tetragonal Al5ScTi2 in I4/mmm, tetragonal by DFT (r2SCAN) -> atomic volume 16.6 A^3/atom
monoclinic HgTe3Zn2 (010) in Cc, monoclinic by r²SCAN+rVV10 -> semilocal EA 4.13 eV, ionisation energy I at the semilocal level 5.21 eV
BaSi2O5 in C2/c by DFT (r2SCAN) -> compression modulus 56 GPa
cubic spinel Ga2O4Zn (100) by HSE06, as a correction to r²SCAN -> ionization energy (HSE06) 7.54 eV, electron affinity χ calculated with HSE06 3.14 eV
tetragonal KMoN2 (101) in I-42d, tetragonal by DFT (r2SCAN) (remark: perhaps lowered by a distortion) -> surface energy 0.53 J/m²
trigonal CEr2I2 in P-3m1, trigonal by r²SCAN+D4 -> shear modulus G 22 GPa, E-modulus 54 GPa
monoclinic GaIr16Si15 in Cm, monoclinic, isolated Ga impurity by DFT (r2SCAN) -> enthalpy of solution of the dopant -0.33 eV, dopant ΔH_sol at saturation 0.21 eV, solute misfit volume ΔV 1.8 Å^3, dopant–vacancy binding energy 0.18 eV
double perovskite Ba2YBiO6 in Fm-3m by hybrid DFT (HSE06) -> computed minimum direct band gap 3.97 eV
Cu6VWSe8 in F-43m by r²SCAN+rVV10 -> E_form -0.41 eV/atom
monoclinic BIN2Sr2 in P2_1/m, monoclinic by an estimate of Ce³⁺'s light (PBEsol ΔSCF and a learned potential's force constants, scaled to measurement) -> estimated E_em (Ce³⁺, 5d→4f) 2.62 eV
cubic Rh2SiZn in Fm-3m, cubic by DFT (r2SCAN) -> atomic volume 12.8 A^3/atom
monoclinic Mg2PSb3Sn2 in C2, monoclinic by r²SCAN+rVV10 -> net magnetization 0.00 μ_B/atom
monoclinic Mg31P32Ru32Sr in Cm, monoclinic by DFT (r2SCAN) -> density 5.95 g/cm³, ΔE vs. competing phases 27 meV per atom, atomization energy per atom 4.48 eV/atom, DOS at the Fermi level 0.41 per eV per atom
orthorhombic Mg4SeTe3 (110) in Pmn2_1, orthorhombic by r²SCAN+rVV10 -> surface energy 0.46 J/m²
monoclinic Nb2Ta5W5 in C2/m, monoclinic by DFT (r2SCAN) -> compression modulus 242 GPa
Ni3RuGe2 in Pmc21, (102) surface by DFT (r2SCAN) (remark: on the RuGe side of (102), with the saddle 0.86 eV below the gas) -> DFT-r2SCAN reaction barrier for H2S dissociation starting from the free molecule and clean surface 0.00 eV